Simulation summary

Compound  Space group  Case  observed  Method  Remark  Result
tantalum triselenide (TaSe3)  P2_1/m, #11  Cu(Ta) (site 2 of 2), 1 out of 8  -  HSE12s  -  DOS near EF (about ±0.4 eV) 0.120 states/eV per atom
Pt3S4Te2  C2/m, #12  Bi(Te), 1 out of 6  -  HSE06+D3(BJ)  -  calculated energy of the lowest unoccupied state relative to the highest occupied state 0.000 eV
ZrSnS2Se2  P-3m1, #164  -  -  r2SCAN+D3(BJ)  -  lattice parameter a 3.727 Å; c-axis length 12.04 Å
TiIrCoAl  P4mm  (110) surface, 4.3 Å film  -  SG4  doubtful: it includes the strain energy of another functional's geometry  surface energy γ 2.14 J m⁻²
BaSi2  Pnma  Pd substituting for Si (site 3 of 3), 1 in 16  -  PBEsol  -  lattice parameter a 8.656 Å; b lattice parameter 6.535 Å; c-axis length 11.51 Å; average of the 3 shortest interatomic distances from the doping site 2.528 Å; atomic volume change ΔΩ/Ω0 -2.334 %
rhombohedral double perovskite Ba2BiTaO6  -  Zn(Ta), 1 out of 4  Ba2BiTaO6 (R-3): band gap 3.2 eV (film, 40 nm, optical absorption)  HISS  -  calculated widest band gap in the vicinity of the Fermi level 2.704 eV; calculated energy of the lowest unoccupied state relative to the highest occupied state 0.000 eV
BaOsF6  R-3  (11-20) surface, 3.7 Å film  -  r2SCAN+D3(BJ)-ATM  -  largest atomic spin magnetic moment 1.173 Bohr magnetons
(100)-oriented Pd3Au2AgSn6 surface  C2/m, #12  19.8 Å thick film  -  HISS  -  calculated energy gap 0.00 eV
(110)-oriented Nb4Ru5Zn surface  P4/mmm, #123  6.7 Å thick film  -  r2SCAN  -  surface energy γ 2.16 J m⁻²
Co2Se3  R-3c  -  -  PBEsol  -  mean atomic volume 15.9 Å³ per atom
Mg2WPd9  P4/mmm, #123  neutral Pd(W), 48-atom simulation cell  -  BLYP  -  DOS near EF (about ±0.4 eV) 0.786 states/eV per atom
CoPt2Ni2  R3m, #160  -  -  EAM (force field)  -  mean atomic volume 12.7 Å³ per atom
Sc2RuZn2  I4/mmm, #139  Cu(Zn), 1 out of 10  -  MACE-MPA-0 (machine-learned potential)  -  substitutional energy -0.04 eV
(100)-oriented La2Ag2O5 surface  C2/m, #12  6.1 Å thick film  -  r2SCAN+D3(BJ)  -  DOS near EF (about ±0.2 eV) 0.275 states/eV per atom
ordered MoAs0.5P0.5  P-6m2, #187  neutral V(P), 36-atom cell, μi = μi(pure element)  -  PET-MAD-S 1.6 (machine-learned potential)  -  defect formation enthalpy ΔHf 3.37 eV
aluminum antimonide (AlSb)  Cm, #8  (010) surface, 4.8 Å thick film  -  HSE06  doubtful  DOS near EF (about ±0.2 eV) 0.286 states/eV per atom
Pt3AuZn4  P4/mmm  (110) surface, 6.0 Å film  -  PBEsol  -  surface energy γ 1.64 J m⁻²
(100)-oriented Ti4Co surface  I4/m, #87  7.0 Å thick film  -  LDA  -  DOS near EF (about ±0.2 eV) 1.281 states/eV per atom
Y3GaSi3  Imm2, #44  neutral V(Si) (7-fold site), 35-atom simulation cell  -  HSE06  -  DOS near EF (about ±0.4 eV) 0.432 states/eV per atom
(100)-oriented Cu2HgSiS4 surface  I-42m, #121  5.4 Å thick film  -  MGGAC  -  valence band maximum below the vacuum level 6.06 eV
ordered HfSe1.4Te0.6  P3m1, #156  vanadium atom occupying a Hf lattice site (site 5 of 5), 1 out of 15  -  r2SCAN+D3(BJ)  -  DOS near EF (about ±0.4 eV) 0.199 states/eV per atom; spin polarisation in the vicinity of the Fermi level 28.37 %; total spin moment per cell 1.75 Bohr magnetons; largest atomic spin magnetic moment 1.956 Bohr magnetons
platinum disulfide (PtS2)  Pnnm, #58  -  PtS2 (P-3m1): volume 18.26 Å³/atom (diffraction)  PBEsol  -  mean atomic volume 17.5 Å³ per atom
Hf2V3Rh  R-3m, #166  Zr(Hf), 1 out of 8  -  r2SCAN+SOC  -  substitutional energy 0.13 eV
cesium silver iron chloride (Cs2AgFeCl6)  Fm-3m, #225  -  -  EV93  not the ground state; doubtful  harmonic average of the effective mass of holes over crystal directions 0.768 m_e